DFT results

formula; space group; case; theory; remark; result; lab value
SnGe4; Imma; +1.2% (100) biaxial strain; SOGGA; -; DOS within ~0.2 eV of EF 0.075 states/eV per atom; -
Ga2AlPAs2; P3m1; -; GGA-PBEsol; -; "minimum optical phonon frequency ω_min at the Γ point (imaginary modes negative) 56.79 cm⁻¹; average lattice thermal conductivity at 300 K 30.77 W/(m·K); κ_lat ⊥ c at 300 K 33.38 W/(m·K); lattice thermal conductivity parallel to c (300 K) 25.55 W/(m·K); direction-averaged lattice contribution to the thermal conductivity at 300 K with every element isotopically pure 31.22 W/(m·K)"; -
MgGa5O8; F-43m; -; r²SCAN; -; E_form -2.08 eV per atom; -
GaB4P4Sb; I-4; -; r²SCAN; -; "cell length a 7.651 Å; lattice constant c 4.878 Å; ρ_calc 4.171 g/cm^3; average nearest-neighbor distance ⟨dNN⟩ 2.047 Å; mean P–neighbor distance (3 nearest neighbors) 1.990 Å"; -
Hg3ZnSeTe3; Pmm2; -; r²SCAN; -; "cell length a 4.492 Å; lattice parameter b 8.986 Å; lattice constant c 6.374 Å; ρ_calc 7.286 g/cm^3; average nearest-neighbor distance ⟨dNN⟩ 2.672 Å; shortest Zn–neighbor distance in the first coordination shell 2.637 Å"; -
Mg6NPSb2; Fm-3m; -; GAM; -; E_form -0.08 eV per atom; -
KNa2P; Fm-3m; -; HSE; without LO-TO splitting; highest phonon wavenumber at q = 0 (without LO–TO splitting) 170 cm⁻¹; -
MnGaGe; P4/nmm; ε_[100] = -0.8%, uniaxial; GGA-PBEsol; without LO-TO splitting; highest phonon wavenumber at q = 0 (without LO–TO splitting) 279 cm⁻¹; -
YAsTe; P4/nmm; -; HSE; -; calculated energy band gap 0.00 eV; -
SrMgAgSn2; F222; -; LDA; -; DOS within ~0.4 eV of EF 0.235 states/eV per atom; -
K3SeO4H; P-43m; -; GGA-PBEsol; without LO-TO splitting; highest phonon wavenumber at q = 0 (without LO–TO splitting) 825 cm⁻¹; -
SrMgPt2Sn; I-4m2; -; GGA-PBEsol; -; B0 91 GPa; -
1T-MnO2; P-3m1; -; PBEsol+SOC; -; magnetic moment per atom 1.00 μB per atom; -
Y2ZnGa; P4/mmm; -; HISS; -; "DOS within ~0.2 eV of EF 0.491 states/eV per atom; mean magnitude of the group velocity on the Fermi surface 4.739 10⁵ m/s"; -
MnFe2Pt3; P2/m; -; rVV10+SOC; not the ground state; magnetic moment per atom 1.66 μB per atom; -
Ga2SiTe; I-42d; -; GGA-PBEsol; -; "elastic modulus C13 41.52 GPa; elastic modulus C33 88.88 GPa; elastic modulus C44 39.49 GPa; polycrystalline Poisson's ratio ν (Hill average) 0.266; aggregate compressional wave velocity VP 4.561 km/s; isotropic aggregate VS 2.575 km/s"; -
SrZn2Al2; P4/mmm; -; LDA; -; E_form -0.29 eV per atom; -
MgCdHgSe3; Cm; -; r²SCAN; -; volume per atom 28.2 Å3/atom; -
CoTeO; P4/nmm; -; MACE-MPA-0 (machine-learned potential); -; maximum phonon frequency at Γ (simulation cell) 289.7 cm⁻¹; -
TiVNi; I4mm; constrained to the TiNbNi lattice; HSE; -; "DOS within ~0.2 eV of EF 0.437 states/eV per atom; mean magnitude of the group velocity on the Fermi surface 3.749 10⁵ m/s"; -
LuRhAu2; P4/mmm; constrained to the ScRhAu2 lattice; GGA-PBEsol; without LO-TO splitting; highest phonon wavenumber at q = 0 (without LO–TO splitting) 191 cm⁻¹; -
L21 TiPd2In; -; -; GGA-PBEsol; -; "DOS within ~0.2 eV of EF 0.829 states/eV per atom; mean magnitude of the group velocity on the Fermi surface 2.975 10⁵ m/s; Voigt–Reuss–Hill shear modulus 30.92 GPa; VRH Young's modulus 87.25 GPa; elastic modulus C11 173.4 GPa; elastic modulus C12 158.0 GPa"; -
orthorhombic NiGe; -; -1% (001) biaxial strain; GGA-PBEsol; -; volume per atom 13.0 Å3/atom; unstrained NiGe (Pnma): volume = 13.40 Å³/atom (diffraction)
InCu2SiS4; I-42m; on the lattice of AuCu2SiS4; rev-vdW-DF2; -; DOS within ~0.2 eV of EF 0.241 states/eV per atom; -
MnP2; P6/mmm; -; GGA-PBEsol; not the ground state; volume per atom 12.8 Å3/atom; -
BaO2; Cmcm; -; GGA-PBEsol; without LO-TO splitting; highest phonon wavenumber at q = 0 (without LO–TO splitting) 892 cm⁻¹; BaO2 (I4/mmm): highest zone-centre phonon = 843 cm⁻¹ (powder, Raman)
MnSn2; I4/mcm; -; LDA; -; "DOS within ~0.4 eV of EF 0.797 states/eV per atom; spin polarization around the Fermi energy -24.75 %; largest local magnetic moment (spin contribution) 2.582 μB"; ordered moment = 2.33 μB (for Mn, neutron diffraction)
KMg4P3; R-3m; -; r2SCAN+D3(BJ); without LO-TO splitting; highest phonon wavenumber at q = 0 (without LO–TO splitting) 415 cm⁻¹; -
LiSr2NTe; P4/mmm; -; HSE; -; calculated energy band gap 0.97 eV; -
Ag2HgGeS3Te; Cm; -; r²SCAN; -; E_form -0.25 eV per atom; -
CsICl2; R-3m; -; AFQMC; -; cohesive energy Ec 2.534 eV per atom; -
In2GaAsP2; Imm2; -; GGA-PBEsol; -; volume per atom 24.4 Å3/atom; -